First-principles data

GGA-PBEsol gives tetragonal AgInSiS4 (No. 82) (constrained to the AgInSiSe4 lattice) a calculated band gap E_g of 1.48 eV.
HLE17 gives MgHg2SSe2 (Cmc21) an electron band mass of 0.15 m_e.
B1WC predicts that rhombohedral cesium gold iodide (Cs2AuI) (No. 166) has a calculated lowest direct bandgap of 3.962 eV.
GGA-PBEsol predicts that orthorhombic ordered In0.6Al0.4P (No. 44) has an ε(0) of 12.4.
TPSS gives MgZn4S3Te2 (Imm2) (remark: doubtful: it includes the strain energy of another functional's geometry) an enthalpy of formation of -0.70 eV atom⁻¹.
BLYP gives Ca4PTe2Cl (I4/mmm) an electron band mass of 0.40 m_e.
In the lab, SrAgP (P63/mmc) shows a = 4.409, c = 8.23 Å (diffraction). HSE predicts that hexagonal strontium silver phosphide (SrAgP) (No. 194) has a mass density of 5.346 g/cm3, an average nearest-neighbor distance of 2.797 Å, a lattice parameter a of 4.417 Å, a c of 8.327 Å and an average distance from the Sr site to its 12 nearest neighbors of 3.292 Å.
HSE predicts that cubic magnesium titanium oxide (Mg6TiO8) (No. 225) (remark: without LO-TO splitting) has a highest-frequency Γ mode without LO–TO splitting of 685 cm⁻¹.
GGA-PBEsol predicts that cubic magnesium manganese chromium selenide (MgMnCr4Se8) (No. 216) has a wavenumber of the lowest-lying optical phonon at the Brillouin zone centre (negative if imaginary) of 83.56 cm⁻¹.
r²SCAN+rVV10 predicts that tetragonal intermetallic WCu (No. 123) (constrained to the WIr lattice) has an in-plane ρλ product of 7.357 10⁻¹⁶ Ω m² and an out-of-plane (c-axis) ρλ product of 11.34 10⁻¹⁶ Ω m².
PET-OMAD-S (machine-learned potential) gives Sr3Se2Te (P-3m1) a wavenumber of the lowest-lying optical phonon at the Brillouin zone centre (negative if imaginary) of 70.69 cm⁻¹, a Tr(κ_L)/3 at room temperature of 6.407 W/m·K, a phonon thermal conductivity κ_ph in the plane normal to c at room temperature of 6.409 W/m·K, a phonon thermal conductivity along the c-axis at room temperature of 6.403 W/m·K and an isotropic average of the lattice thermal conductivity tensor at room temperature in the absence of isotopic disorder of 6.598 W/m·K.
r²SCAN predicts that orthorhombic BeSiP2 (No. 33) has a hole effective mass (harmonic mean over directions) of 0.389 m_e.